Calculated properties

YSc₂N₃ (space group P-3m1) | r²SCAN | formation energy -2.05 eV per atom
VW₄(12-35) surface (space group R-3m) | r²SCAN | work function 4.21 eV
Sb₂Se₅ (space group Cc) | r2SCAN+rVV10 | density 4.73 g/cm³ | energy above competing phases 94 meV/atom | cohesive energy 2.84 eV/atom
ordered TiGe₀.₂₅Si₀.₇₅ (space group P2₁/m) | r²SCAN | bulk modulus 150 GPa
LiBa3GaP2H2S (space group Pmm2) | r²SCAN | magnetic moment 0.00 μB per atom
Mg2B2O (space group R-3m), spin-orbit: if heavy | linear response in r2SCAN | electron-phonon coupling λ 0.64
Cu2Mg5Cd3I18 (space group P321) | r2SCAN+rVV10 | density 5.17 g/cm³ | energy above competing phases 47 meV/atom | cohesive energy 2.56 eV/atom
TlBiTe₂ (space group R3m), temperature: 300, bands: hse06, carriers: holes, doping: 19 | perturbation theory (r2SCAN) | electronic permittivity, as AMSET was given it 18.3
Ca₂Lu₃N₄ (space group R-3m) | GGA-PBEsol | magnetic moment 0.00 μB per atom
AlSiO2N (space group Pca21) | HSE | calculated band gap 4.63 eV
Mg2SnO4 (space group Cmmm), (110) surface | r²SCAN | ionization energy 7.42 eV
YNb₂N₄ (space group Cmcm) | r²SCAN | magnetic moment 0.00 μB per atom
ThHf₃Zr₄TeS₂₃ (space group Pm), carriers: holes | HSE06 with spin-orbit coupling where it matters, at 300 K | density-of-states mass of the holes in HSE06 1.33 mₑ
LiZn₁₄Pd₄AlO₂₀ (space group P-42m), temperature: 300, grain: 20 | r²SCAN | lattice thermal conductivity in its best direction at 300 K by the Boltzmann equation in r2SCAN 20.55 W/(m K) | mean lattice thermal conductivity with one isotope of each element at 300 K by the Boltzmann equation in r2SCAN 18.41 W/(m K) | share of the heat-carrying phonons' scattering that is by four-phonon collisions at 300 K by the Boltzmann equation in r2SCAN 9.6 % | free path beyond which half of the heat is carried at 300 K by the Boltzmann equation in r2SCAN 64.2 nm | lattice thermal conductivity along a at 300 K by the Boltzmann equation in r2SCAN 20.55 W/(m K) | lattice thermal conductivity along b at 300 K by the Boltzmann equation in r2SCAN 20.55 W/(m K)
Ag₂Ti₂VO₆(PO₄) (space group Pna2₁), (201)-oriented surface | r2SCAN+rVV10 | surface energy 0.83 J/m²
CaAlTiN₃ (space group Cmcm) | HSE | formation energy -1.18 eV per atom
GeO₂ (space group Pn-3m) | B3LYP, of the electrons alone, at long wavelengths | birefringence 0.000 | refractive index 1.907; vs experiment: GeO2 (hexagonal, P3121): size of the birefringence 0.04; GeO2 (quartz, P3121): refractive index 1.735
AgCuHgZnBr₆ (space group C2) | r2SCAN+rVV10 | shear modulus 5 GPa | Young's modulus 14 GPa
CaNiOs₃Sb₁₂ (space group R-3) | r²SCAN | formation energy -0.23 eV per atom
Mn₅Ti₃GeO₁₈ (space group Cm) | r²SCAN | bulk modulus 180 GPa
ordered Hf₀.₅Zr₀.₅O₂ (space group Cmmm) | r²SCAN | density 7.26 g/cm³ | energy above competing phases 52 meV/atom | cohesive energy 7.62 eV/atom
Na₃BiSe₃ (space group Pnma) | DD-r2SCANH with spin-orbit coupling | excess of the least direct gap over the band gap by DD-r2SCANH 0.13 eV
MgIr₂S₄ (space group Fd-3m) | DD-r2SCANH with spin-orbit coupling | calculated band gap 2.13 eV
LiCaTiTaO₆ (space group P4₂/n) | r²SCAN | density 5.69 g/cm³ | cohesive energy 6.51 eV/atom
Bi₈TiF₆ (space group C2/m) | r²SCAN | magnetic moment 0.00 μB per atom
Po₂Te₃(01-18) surface (space group R-3m) | r2SCAN+rVV10 | surface energy 0.29 J/m²
Co4Si7P (space group P-43m), spin-orbit: if heavy | r²SCAN | phonon-limited resistivity at 300 K along the best direction in r2SCAN, with any correction for spin-orbit coupling 10.43 μΩ cm | ratio of the highest to the lowest resistivity by direction in r2SCAN, with any correction for spin-orbit coupling 1.00 | phonon-limited resistivity at 77 K by Ziman's formula in r2SCAN, with any correction for spin-orbit coupling 0.91 μΩ cm | rise of the phonon-limited resistivity with temperature at 300 K in r2SCAN, with any correction for spin-orbit coupling 0.419 % per K | Drude lifetime of the electrons at 300 K in r2SCAN, with any correction for spin-orbit coupling 14.9 fs | plasma energy in r2SCAN, with any correction for spin-orbit coupling 5.61 eV
MgTeO4 (space group Cmmm), temperature: 300 | Boltzmann equation in the hybrid HSE06 | mean lattice thermal conductivity in HSE06 at 300 K 28.1 W/(m K) | lattice thermal conductivity in its worst direction at 300 K by the Boltzmann equation in HSE06 10.35 W/(m K) | ratio of the best direction's lattice thermal conductivity to the worst's at 300 K by the Boltzmann equation in HSE06 4.37 | mean width of the phonons, as a share of their frequency, at 300 K by the Boltzmann equation in HSE06 1.20 % | share of the lattice thermal conductivity that is tunnelling between modes at 300 K by the Boltzmann equation in HSE06 0.90 %
NdMnB₄(111) surface (space group Pbam) | r²SCAN | surface energy 2.21 J/m²
Na₉RhSi₆O₁₈ (space group R3) | the Bethe-Salpeter equation (on r2SCAN's bands) | binding energy of the lowest singlet exciton by the Bethe-Salpeter equation 2.150 eV | height of the lowest singlet exciton above the lowest triplet 494.0 meV | separation of the lowest singlet from the first that isn't dark 728 meV
CsAuP (space group Cmce), temperature: 300 | r2SCAN+rVV10 | lattice thermal conductivity along c at 300 K by the Boltzmann equation in r2SCAN 2.53 W/(m K)
ThOs2 (space group P63/mmc) | r²SCAN | volume 19.0 Å³ per atom; vs experiment: ThOs2 (Fd-3m): volume 19.04 Å³/atom (diffraction)